Simulation summary

TaNbWMo [P4mm]
functional: DFT (LDA)
formation energy per atom: -0.13 eV atom⁻¹

gahnite (zinc aluminate), -1% equibiaxial strain in (110)
functional: r²SCAN+D3(BJ)-ATM
remark: without LO-TO splitting
highest phonon wavenumber at q = 0 (without LO–TO splitting): 799 cm^-1
measured: unstrained ZnAl2O4 (Fd-3m): highest zone-centre phonon 758 cm⁻¹ (single crystal, Raman)

intermetallic HfTiAuCu [P4mm]
functional: WC
electronic DOS in a window of about ±0.4 eV centered on the Fermi energy: 0.567 states/eV per atom

KRbRuO$_2$Cl$_4$ [I$\bar{4}$m2]
functional: DFT-PBEsol
formation energy per atom: -1.28 eV atom⁻¹

Rb$_2$Sc$_2$F$_4$Br$_3$Cl [I4mm]
functional: DFT-PBEsol
remark: doubtful
conduction-band effective mass: 1.64 m_e

intermetallic V$_5$Ni [Cmmm], under 6 GPa pressure
functional: N12
calculated VBM–CBM gap: 0.00 eV

InAl$_5$P$_3$Sb$_3$ [P3m1]
functional: DFT-r2SCAN
mean atomic volume: 25.6 Å3/atom

Li2BeSnTe4 [I-4]
functional: PBEsol+D3
conduction-band effective mass: 0.47 m_e

Al$_2$In$_2$N$_2$PAs [Pmm2], -1% equibiaxial strain in (100)
functional: DFT-PBEsol
mean atomic volume: 17.5 Å3/atom

MoB3 [R-3m], +2.4% biaxial strain in the (0001) plane
functional: SCAN
electronic DOS in a window of about ±0.2 eV centered on the Fermi energy: 0.111 states/eV per atom

rhodium zinc germanide (Rh$_2$ZnGe) [Fm$\bar{3}$m]
functional: DFT-PBEsol
electronic DOS in a window of about ±0.2 eV centered on the Fermi energy: 0.481 states/eV per atom
average electron speed at the Fermi level: 4.114 10⁵ m/s
direction-averaged Drude plasma frequency: 5.163 eV
(ρλ)_avg over directions: 13.39 10⁻¹⁶ Ω m²

lanthanum yttrium copper oxide (LaYCu$_2$O$_4$) [P$\bar{6}$m2], (2,2) superlattice
functional: DFT-r2SCAN
remark: doubtful
hole effective mass (harmonic mean over directions): 2.800 m_e

SrAlSn3 [I4mm]
functional: DFT-HSE06
calculated VBM–CBM gap: 0.00 eV

ordered Hg$_{0.4}$Cd$_{0.6}$ [C2/m]
functional: DFT-PBEsol
remark: without LO-TO splitting
highest phonon wavenumber at q = 0 (without LO–TO splitting): 149 cm^-1

rhodium palladium oxide (RhPdO$_2$) [R$\bar{3}$m]
functional: r²SCAN+rVV10
electronic DOS in a window of about ±0.2 eV centered on the Fermi energy: 0.139 states/eV per atom

iridium silicide (Ir$_2$Si) [Fm$\bar{3}$m]
functional: DFT (LDA)
C$_{44}$: 46.50 GPa
Poisson's ratio from the Hill-averaged bulk and shear moduli: 0.378
longitudinal sound velocity v$_l$ (polycrystalline): 4.961 km/s
aggregate shear-wave velocity V$_S$: 2.200 km/s
Debye temperature from elastic wave velocities: 304.2 K

ordered Ge$_{0.1}$Si$_{0.9}$ [R3m]
functional: PET-OMat-S (machine-learned potential)
C$_{44}$: 52.92 GPa
Poisson's ratio from the Hill-averaged bulk and shear moduli: 0.216
empirically predicted hardness H$_V$: 8.889 GPa
longitudinal sound velocity v$_l$ (polycrystalline): 7.891 km/s
aggregate shear-wave velocity V$_S$: 4.749 km/s
Debye temperature from elastic wave velocities: 569.5 K

sodium aluminum bismuth hydride (NaAlBiH) [P6$_3$mc]
functional: DFT-r2SCAN
formation energy per atom: -0.26 eV atom⁻¹

magnesium niobium nitride (Mg$_3$NbN$_3$) [Cmcm]
functional: PET-OMat-S (machine-learned potential)
K$_0$: 105 GPa

strontium nickel chloride (SrNiCl$_6$) [R$\bar{3}$m]
functional: DFT-HSE06
remark: doubtful: it relaxed to a cell whose proportions differ from the given one's by over 8%
C$_{13}$: 6.60 GPa
C$_{33}$: 66.19 GPa
C$_{44}$: 5.45 GPa
Poisson's ratio from the Hill-averaged bulk and shear moduli: 0.263
longitudinal sound velocity v$_l$ (polycrystalline): 2.175 km/s
aggregate shear-wave velocity V$_S$: 1.234 km/s

lutetium scandium boride (Lu$_3$ScB$_8$) [P6/mmm], +1% equibiaxial strain in (11$\bar{2}$0)
functional: r²SCAN+SOC
electronic DOS in a window of about ±0.4 eV centered on the Fermi energy: 0.267 states/eV per atom
strain energy: 3.183 meV atom⁻¹
half-trace of the in-plane stress tensor (compression negative): 4.580 GPa

Ga$_2$AlBP$_4$ [I$\bar{4}$2m]
functional: DFT-r2SCAN
mean atomic volume: 17.9 Å3/atom

CrS$_2$ (chromium disulfide) [Pa$\bar{3}$]
functional: MACE-MPA-0 (machine-learned potential)
wavenumber of the lowest-lying optical phonon at the Brillouin zone centre (negative if imaginary): 135.0 cm^-1

tetragonal silicon disulfide [I$\bar{4}$2d]
functional: PBE0-1/3
calculated VBM–CBM gap: 5.55 eV